## pyrochlore Gd₂Mo₂O₇
DFT (r2SCAN) results
remark: the magnetic order is undecided
net magnetic moment μ: 1.64 μB/atom
measured: saturation moment per atom 1.436 μB (cubic pyrochlore, powder, 2.5 K, magnetisation)